In the lab, LiIrF6 (R-3) shows a = 5.061, c = 13.626 Å (diffraction). the lithium iridium fluoride LiIrF<sub>6</sub> [R-3] was studied in DFT (r2SCAN), where its lattice constant a equals 4.984 Å, its lattice constant c equals 13.61 Å, its density equals 5.329 g/cm³, its mean distance to the nearest neighbour equals 1.904 Å and its shortest distance between two atoms equals 1.889 Å.
PdAgO2 [P2/m] was studied in DFT (r2SCAN), where its lattice constant a equals 6.203 Å, its lattice constant b equals 3.025 Å, its lattice constant c equals 6.348 Å, its density equals 7.734 g/cm³, its mean distance to the nearest neighbour equals 2.048 Å and its β of the conventional cell equals 117.4 °.